Computed values

Q: What does PW91 give for YSc₂N₃ (space group P-3m1) (remark: doubtful)?
A: The G_H is 135.8 GPa, the VRH Young's modulus is 325.5 GPa, the elastic stiffness coefficient c11 is 360.0 GPa, the elastic stiffness coefficient c12 is 91.98 GPa, the elastic stiffness coefficient c13 is 84.30 GPa and the elastic stiffness coefficient c33 is 380.4 GPa.

Q: What does DFT (PBEsol) give for CoAu2CuSn4 (space group P2/m) (+0.75% uniaxial strain along [001])?
A: The average volume per atom is 19.6 A^3/atom.

Experimentally, ZnSe (P63mc) has a volume of 22.39 Å³/atom (diffraction).
Task: estimate the PET-MAD-S 1.6 (machine-learned potential) result for wurtzite ZnSe (space group P6₃mc).
Answer: average volume per atom 22.8 A^3/atom

Task: estimate the r2SCAN+D3(BJ) result for InGa₃Se₃S (space group P3m1) (+2% biaxial strain in the (0001) plane, other dimensions held).
Answer: average distance from each atom to its closest neighbor 2.486 angstrom, shortest Ga nearest-neighbour distance 2.418 angstrom and longest Ga bond length in the first coordination shell 2.619 angstrom